Computed values

AlInGa2O6 (P-3m1), +1% biaxial strain in the (0001) plane, other dimensions held by PBEsol+D3 → mean electron mass 0.23 electron masses
TiW2 (No. 65), under biaxial strain of -1.5% in the (001) plane by GGA-PBE → lattice constant a 3.125 Å, lattice constant b 13.27 Å, lattice constant c 4.598 Å, density 14.47 g/cm³, mean distance to the nearest neighbour 2.672 Å, shortest distance from Ti to its first shell of neighbours 2.660 Å
titanium disulphide (No. 164), under biaxial strain of +3% in the (0001) plane by GFN1-xTB (tight binding) (remark: doubtful: it relaxed to a cell whose proportions differ from the given one's by over 8%) → volume 18.0 Å³ per atom [observed: unstrained TiS2 (P-3m1): volume = 18.96 Å³/atom (diffraction)]
GaBN2 (No. 189) by r²SCAN+rVV10 → lattice constant a 4.928 Å, lattice constant c 6.407 Å, density 4.013 g/cm³, mean distance to the nearest neighbour 1.559 Å, shortest distance from Ga to its first shell of neighbours 1.772 Å, longest distance from Ga to its first shell of neighbours 1.913 Å
AgBiO2 (No. 99) by MACE-MPA-0 (machine-learned potential) (remark: doubtful: it includes the strain energy of another functional's geometry) → energy of formation -0.70 eV per atom
Sc2AlIn3N6 (C2/m), +3.38% shear strain between [100] and [010] by DFT-LDA → theoretical band gap 2.12 eV
Zn5S2Se3 (No. 119) by WC → hole mass (harmonic mean over directions) 0.252 m_e
niggliite (PtSn), uniaxial strain ε = +1% along [11-20] by GGA-PBE → lattice constant c 5.507 Å, density 12.46 g/cm³, mean distance to the nearest neighbour 2.768 Å, shortest distance from Sn to its first shell of neighbours 2.782 Å, longest distance from Sn to its first shell of neighbours 2.784 Å, mean transverse strain -0.409 % [observed: unstrained PtSn (NiAs type (B8), P63/mmc): a = 4.111, c = 5.439 Å (X-ray diffraction); unstrained PtSn (niggliite, nickeline group, P63/mmc): density = 13.18 g/cm³]
K2ClBr (No. 166) by GGA-PBEsol → lowest optical phonon at the zone centre (negative if imaginary) 86.55 cm⁻¹, mean electronic relative permittivity 2.519
CaWO4 (I41/a) by GW (G0W0@PBE) → theoretical smallest direct gap 5.988 eV
VTaC2 (R-3m), +0.5% biaxial strain in the (0001) plane by GGA-PBE → volume 10.2 Å³ per atom
BaSnN3 (No. 221), at 1.5 GPa by PET-MAD-S 1.6 (machine-learned potential) (remark: without LO-TO splitting) → top optical phonon 670 cm⁻¹
GaB2N2P (No. 156) by LAK (remark: doubtful: it includes the strain energy of another functional's geometry) → energy of formation -0.34 eV per atom
vanadium oxymonochloride, sheet by GGA-PBEsol → lattice constant a 3.275 Å, lattice constant b 3.832 Å, mean distance to the nearest neighbour 2.079 Å, height between the outermost atoms 4.967 Å, shortest distance from Cl to its first shell of neighbours 2.339 Å, longest distance from Cl to its first shell of neighbours 2.339 Å
Sr2TiPbO6 (No. 38) by HSEsol → theoretical smallest direct gap 2.725 eV
TaNb3N4 (No. 25), uniaxial strain ε = -3% along [010] by SCAN (remark: doubtful) → mean electron mass 0.46 electron masses